wurtzite zinc oxide (-1.2% [0001] uniaxial strain) was studied in CHGNet 0.3.0 (machine-learned potential), where its volume equals 12.3 Å³ per atom. In experiments on unstrained ZnO (P63mc), the volume is 11.90 Å³/atom (293 K, diffraction).
Al$_{3}$PAs$_{2}$ in I$\bar{4}$m2, no. 119 (-2.25% [100] uniaxial strain) was studied in DFT (r2SCAN), where its volume equals 21.8 Å³ per atom.
Within PBEsol+D3(BJ), Al4PAs2Sb in Amm2 is found to have a volume of 23.5 Å³ per atom.
Within PBE+D3(BJ), thallium in P6$_{3}$/mmc, no. 194 (at 4.5 GPa) is found to have a volume of 26.6 Å³ per atom. As measured, Tl (P63/mmc) at ambient pressure has a volume of 28.57 Å³/atom (297 K, diffraction).
Within r2SCAN+D3(BJ), CdS in P-6m2 is found to have a volume of 20.6 Å³ per atom. When CdS (F-43m) is measured, the volume is 24.81 Å³/atom (diffraction).
Within DFT-PBE, anatase TiO2 in I41/amd (at 6 GPa) is found to have a volume of 11.3 Å³ per atom. In experiments on TiO2 (I41/amd) at ambient pressure, the volume is 11.35 Å³/atom (298 K, diffraction).
MgCd in Fd-3m was studied in DFT (r2SCAN), where its volume equals 21.1 Å³ per atom. In experiments on MgCd (Pmma), the volume is 21.31 Å³/atom (diffraction).
Mo$_{3}$VTe$_{8}$ in P$\bar{6}$m2, no. 187 was studied in rev-vdW-DF2, where its volume equals 25.3 Å³ per atom.
Within rVV10, MnNiCl$_{2}$Br$_{2}$ in C2/m, no. 12 is found to have a volume of 23.6 Å³ per atom.
cubic BaSnO3 in Pm-3m (-1% uniaxial strain along [001]) was studied in DFT-PBE, where its volume equals 14.6 Å³ per atom. In the lab, unstrained BaSnO3 (Pm-3m) shows a volume of 13.87 Å³/atom (diffraction).
LaBi$_{2}$FeO$_{6}$ in R3, no. 146 (at 20 GPa) was studied in PET-OMat-S (machine-learned potential), where its volume equals 13.0 Å³ per atom.
Within SevenNet-0 (machine-learned potential), Ca$_{3}$FeN$_{3}$ in P6$_{3}$/m, no. 176 (-0.5% (0001) biaxial strain) is found to have a volume of 15.9 Å³ per atom.